{"compound": "neighborite (NaMgF3)", "method": "DFT-PBEsol", "cell parameter a [Å]": 5.508, "lattice parameter b [Å]": 7.676, "unit-cell parameter c [Å]": 5.365, "calculated density [g/cm^3]": 3.054, "mean distance to the closest neighbouring atom [Å]": 2.050, "shortest interatomic distance [Å]": 1.987, "expt.": "a = 5.481, b = 7.634, c = 5.329 Å (50 K, diffraction, on the paper's own axes), density 3.06 g/cm³ (neighborite, calculated from X-ray cell)"}
{"compound": "C(110) slab", "space_group": "Fd-3m, no. 227", "system": "slab thickness 13.8 Å, H-passivated", "method": "vdW-DF2", "ionization potential (IP) [eV]": 3.67}
{"compound": "Ga2S3(11-20) slab", "space_group": "R-3, no. 148", "system": "6.2 Å thin film", "method": "DFT-PBE", "remark": "doubtful: the cells may differ in a second way, such as a distortion that only some of them made, so their differences needn't come from the stated change", "CBM depth below vacuum [eV]": 4.25}
{"compound": "Ti2TaNbSi4", "space_group": "Pmm2, no. 25", "method": "DFT-PBE", "volume [Å3/atom]": 15.3}
{"compound": "Co3Ni2Si10", "space_group": "C2/m, no. 12", "method": "DFT (LDA)", "remark": "doubtful: it includes the strain energy of another functional's geometry", "formation energy from the elements [eV/atom]": -0.58}
{"compound": "trigonal LiNbO3(11-20) slab", "system": "5.1 Å thin film", "method": "DFT-r2SCAN", "mean distance to the closest neighbouring atom [Å]": 1.853, "slab thickness between the outermost nuclei [Å]": 4.790, "shortest interatomic distance [Å]": 1.783}
{"compound": "Pb5SSe2Te2", "space_group": "R3m, no. 160", "method": "MACE-MPA-0 (machine-learned potential)", "remark": "without LO-TO splitting", "highest phonon wavenumber at q = 0 (without LO–TO splitting) [cm-1]": 211}
{"compound": "AgCuBr2", "space_group": "R3m, no. 160", "system": "Hg_Ag, 1/7 substitution", "method": "DFT-HSE06", "remark": "doubtful: differences from other cells or methods may come from unequal k-meshes, smearings or other settings", "net spin magnetization integrated over the cell [Bohr magnetons]": 1, "max. atomic spin moment m_s [Bohr magnetons]": 0.201}